PBE+D3(BJ) run on GaBNP [P-6m2] finished: volume per atom = 15 Å^3/atom
DFT-PBEsol run on ordered Ge1.5Si3.5C [Cm] finished: volume per atom = 17 Å^3/atom
DFT-r2SCAN run on ordered Si0.5Ge0.5 [Ama2] finished: volume per atom = 21 Å^3/atom
DFT-PBE run on Cd3SeTe2 [Cm] finished: volume per atom = 34 Å^3/atom
PET-OMat-S (machine-learned potential) run on In3GaSb3N [Pm] finished: volume per atom = 29 Å^3/atom
PET-OMat-S (machine-learned potential) run on Ti4CS [I-4m2] finished: volume per atom = 15 Å^3/atom
DFT-r2SCAN run on Co3NiSiGe [Pm] finished: volume per atom = 11 Å^3/atom
r2SCAN+rVV10 run on sodium tungstate [Fd-3m] finished: volume per atom = 13 Å^3/atom [observed: volume 13.59 Å³/atom (298 K, diffraction)]